Simulation summary

| Crystal | Space group | Case | experiment | Theory | Result |
|---|---|---|---|---|---|
| BiTeI | R-3m | temperature: 300 | BiTeI (P3m1): thermal conductivity = 1 W/(m K) (polycrystal, 300 K, less the electrons' part, laser flash with Dulong-Petit heat capacity) | Boltzmann equation in r2SCAN+rVV10 | BTE-calculated mean phonon thermal conductivity κph at 300 K using the r²SCAN functional 2.31 W m⁻¹ K⁻¹; lowest principal lattice thermal conductivity at 300 K from the phonon Boltzmann equation with r2SCAN force constants 0.61 W m⁻¹ K⁻¹; highest-to-lowest directional ratio of lattice thermal conductivity κl at 300 K obtained by solving the BTE with r2SCAN force constants 5.16; mean ratio of phonon line width to phonon frequency at 300 K (DFT-BTE, r2SCAN) 1.78 %; r2SCAN BTE coherent share of κ_lat at 300 K 1.53 % |
| Sr4Si4C3 | P2_1, No. 4 | temperature: 300 | - | Boltzmann equation in r2SCAN | BTE-calculated mean phonon thermal conductivity κph at 300 K using the r²SCAN functional 0.70 W m⁻¹ K⁻¹; lowest principal lattice thermal conductivity at 300 K from the phonon Boltzmann equation with r2SCAN force constants 0.55 W m⁻¹ K⁻¹; highest-to-lowest directional ratio of lattice thermal conductivity κl at 300 K obtained by solving the BTE with r2SCAN force constants 1.81; mean fractional phonon linewidth ⟨Γ/ω⟩ at T = 300 K from r²SCAN 4.5 %; relative coherence contribution to the lattice thermal conductivity at 300 K (r2SCAN) 35 % |
| PbCdSiS4 | Fdd2 | temperature: 300 | - | Boltzmann equation in r2SCAN+rVV10 | BTE-calculated mean phonon thermal conductivity κph at 300 K using the r²SCAN functional 0.46 W m⁻¹ K⁻¹; lowest principal lattice thermal conductivity at 300 K from the phonon Boltzmann equation with r2SCAN force constants 0.44 W m⁻¹ K⁻¹; highest-to-lowest directional ratio of lattice thermal conductivity κl at 300 K obtained by solving the BTE with r2SCAN force constants 1.18; average frequency-normalised phonon broadening at 300 K from r2SCAN including dispersion interactions 4.6 %; relative coherence contribution to the lattice thermal conductivity at 300 K (dispersion-corrected r2SCAN) 43 % |
| RhTiLiSi | F-43m, No. 216 | temperature: 300 | - | Boltzmann equation in r2SCAN | BTE-calculated mean phonon thermal conductivity κph at 300 K using the r²SCAN functional 20.97 W m⁻¹ K⁻¹; lowest principal lattice thermal conductivity at 300 K from the phonon Boltzmann equation with r2SCAN force constants 20.97 W m⁻¹ K⁻¹; highest-to-lowest directional ratio of lattice thermal conductivity κl at 300 K obtained by solving the BTE with r2SCAN force constants 1.00; mean ratio of phonon line width to phonon frequency at 300 K (DFT-BTE, r2SCAN) 0.40 %; r2SCAN BTE coherent share of κ_lat at 300 K 1.00 % |
| Ba3Al2Sb4 | C2/c | temperature: 300 | - | Boltzmann equation in r2SCAN | BTE-calculated mean phonon thermal conductivity κph at 300 K using the r²SCAN functional 0.85 W m⁻¹ K⁻¹; lowest principal lattice thermal conductivity at 300 K from the phonon Boltzmann equation with r2SCAN force constants 0.70 W m⁻¹ K⁻¹; highest-to-lowest directional ratio of lattice thermal conductivity κl at 300 K obtained by solving the BTE with r2SCAN force constants 1.43; mean ratio of phonon line width to phonon frequency at 300 K (DFT-BTE, r2SCAN) 2.18 %; r2SCAN BTE coherent share of κ_lat at 300 K 15.70 % |
| Mg3ZnS4 | P3m1 | temperature: 300, grain: 20 | - | Boltzmann equation in r2SCAN | BTE-calculated mean phonon thermal conductivity κph at 300 K using the r²SCAN functional 16.16 W m⁻¹ K⁻¹; lowest principal lattice thermal conductivity at 300 K from the phonon Boltzmann equation with r2SCAN force constants 11.12 W m⁻¹ K⁻¹; highest-to-lowest directional ratio of lattice thermal conductivity κl at 300 K obtained by solving the BTE with r2SCAN force constants 1.68; mean ratio of phonon line width to phonon frequency at 300 K (DFT-BTE, r2SCAN) 1.00 %; r2SCAN BTE coherent share of κ_lat at 300 K 0.84 %; r²SCAN κl,avg at T = 300 K and grain size d = 20 nm 4.8 W m⁻¹ K⁻¹ |
| Re12Tl3Rb6Cs3Te29Se | R3, No. 146 | temperature: 300 | - | Boltzmann equation in r2SCAN+rVV10 | BTE-calculated mean phonon thermal conductivity κph at 300 K using the r²SCAN functional 0.19 W m⁻¹ K⁻¹; lowest principal lattice thermal conductivity at 300 K from the phonon Boltzmann equation with r2SCAN force constants 0.19 W m⁻¹ K⁻¹; highest-to-lowest directional ratio of lattice thermal conductivity κl at 300 K obtained by solving the BTE with r2SCAN force constants 1.05; average frequency-normalised phonon broadening at 300 K from r2SCAN including dispersion interactions 5.0 %; relative coherence contribution to the lattice thermal conductivity at 300 K (dispersion-corrected r2SCAN) 64 % |
| Be2B2O5 | Cmc2_1, No. 36 | temperature: 300 | - | Boltzmann equation in r2SCAN | BTE-calculated mean phonon thermal conductivity κph at 300 K using the r²SCAN functional 64.80 W m⁻¹ K⁻¹; smallest principal value of the lattice thermal conductivity tensor at 300 K calculated with the r²SCAN functional 45.0 W m⁻¹ K⁻¹; highest-to-lowest directional ratio of lattice thermal conductivity κl at 300 K obtained by solving the BTE with r2SCAN force constants 1.95; mean ratio of phonon line width to phonon frequency at 300 K (DFT-BTE, r2SCAN) 0.43 %; r2SCAN BTE coherent share of κ_lat at 300 K 0.72 % |
| B2OS2 | Cmc2_1, No. 36 | temperature: 300, grain: 20 | - | Boltzmann equation in r2SCAN | BTE-calculated mean phonon thermal conductivity κph at 300 K using the r²SCAN functional 34.65 W m⁻¹ K⁻¹; lowest principal lattice thermal conductivity at 300 K from the phonon Boltzmann equation with r2SCAN force constants 30.96 W m⁻¹ K⁻¹; highest-to-lowest directional ratio of lattice thermal conductivity κl at 300 K obtained by solving the BTE with r2SCAN force constants 1.21; mean ratio of phonon line width to phonon frequency at 300 K (DFT-BTE, r2SCAN) 0.61 %; r2SCAN BTE coherent share of κ_lat at 300 K 0.87 %; r²SCAN κl,avg at T = 300 K and grain size d = 20 nm 9.3 W m⁻¹ K⁻¹ |
| Ag3Sc2V3O12 | Ia-3d | temperature: 300 | - | Boltzmann equation in r2SCAN | BTE-calculated mean phonon thermal conductivity κph at 300 K using the r²SCAN functional 1.18 W m⁻¹ K⁻¹; lowest principal lattice thermal conductivity at 300 K from the phonon Boltzmann equation with r2SCAN force constants 1.18 W m⁻¹ K⁻¹; highest-to-lowest directional ratio of lattice thermal conductivity κl at 300 K obtained by solving the BTE with r2SCAN force constants 1.00; mean fractional phonon linewidth ⟨Γ/ω⟩ at T = 300 K from r²SCAN 6.4 %; r2SCAN BTE coherent share of κ_lat at 300 K 66.43 % |
| SnGeSe2 | P21/c | temperature: 300 | - | Boltzmann equation in r2SCAN+rVV10 | BTE-calculated mean phonon thermal conductivity κph at 300 K using the r²SCAN functional 1.57 W m⁻¹ K⁻¹; lowest principal lattice thermal conductivity at 300 K from the phonon Boltzmann equation with r2SCAN force constants 0.88 W m⁻¹ K⁻¹; highest-to-lowest directional ratio of lattice thermal conductivity κl at 300 K obtained by solving the BTE with r2SCAN force constants 2.75; mean ratio of phonon line width to phonon frequency at 300 K (DFT-BTE, r2SCAN) 1.68 %; r2SCAN BTE coherent share of κ_lat at 300 K 6.79 % |
| Bi2Pd2ScLa | R3m, No. 160 | temperature: 300 | - | Boltzmann equation in r2SCAN | BTE-calculated mean phonon thermal conductivity κph at 300 K using the r²SCAN functional 2.84 W m⁻¹ K⁻¹; lowest principal lattice thermal conductivity at 300 K from the phonon Boltzmann equation with r2SCAN force constants 2.06 W m⁻¹ K⁻¹; highest-to-lowest directional ratio of lattice thermal conductivity κl at 300 K obtained by solving the BTE with r2SCAN force constants 1.57; mean ratio of phonon line width to phonon frequency at 300 K (DFT-BTE, r2SCAN) 1.30 %; r2SCAN BTE coherent share of κ_lat at 300 K 1.00 % |
| AuCu2AgDy4Sr4Te6Se6 | Pm, No. 6 | temperature: 300 | - | Boltzmann equation in r2SCAN+rVV10 | BTE-calculated mean phonon thermal conductivity κph at 300 K using the r²SCAN functional 0.69 W m⁻¹ K⁻¹; lowest principal lattice thermal conductivity at 300 K from the phonon Boltzmann equation with r2SCAN force constants 0.52 W m⁻¹ K⁻¹; highest-to-lowest directional ratio of lattice thermal conductivity κl at 300 K obtained by solving the BTE with r2SCAN force constants 1.81; average frequency-normalised phonon broadening at 300 K from r2SCAN including dispersion interactions 4.4 %; relative coherence contribution to the lattice thermal conductivity at 300 K (dispersion-corrected r2SCAN) 29 % |
| Sn2GeTe3 | Cmc2_1, No. 36 | temperature: 300 | - | Boltzmann equation in r2SCAN+rVV10 | BTE-calculated mean phonon thermal conductivity κph at 300 K using the r²SCAN functional 1.08 W m⁻¹ K⁻¹; lowest principal lattice thermal conductivity at 300 K from the phonon Boltzmann equation with r2SCAN force constants 0.52 W m⁻¹ K⁻¹; highest-to-lowest directional ratio of lattice thermal conductivity κl at 300 K obtained by solving the BTE with r2SCAN force constants 3.02; mean ratio of phonon line width to phonon frequency at 300 K (DFT-BTE, r2SCAN) 1.86 %; r2SCAN BTE coherent share of κ_lat at 300 K 9.61 % |
| W2Si3As3TeS3 | P-6, No. 174 | temperature: 300 | - | Boltzmann equation in r2SCAN+rVV10 | BTE-calculated mean phonon thermal conductivity κph at 300 K using the r²SCAN functional 42.66 W m⁻¹ K⁻¹; mean ratio of phonon line width to phonon frequency at 300 K (DFT-BTE, r2SCAN) 0.21 %; r2SCAN BTE coherent share of κ_lat at 300 K 0.44 % |
| Y2GeI2 | R-3m | temperature: 300 | - | Boltzmann equation in r2SCAN+D4 | BTE-calculated mean phonon thermal conductivity κph at 300 K using the r²SCAN functional 4.83 W m⁻¹ K⁻¹; lowest principal lattice thermal conductivity at 300 K from the phonon Boltzmann equation with r2SCAN force constants 0.69 W m⁻¹ K⁻¹; highest-to-lowest directional ratio of lattice thermal conductivity κl at 300 K obtained by solving the BTE with r2SCAN force constants 9.99; mean ratio of phonon line width to phonon frequency at 300 K (DFT-BTE, r2SCAN) 1.08 %; r2SCAN BTE coherent share of κ_lat at 300 K 1.40 % |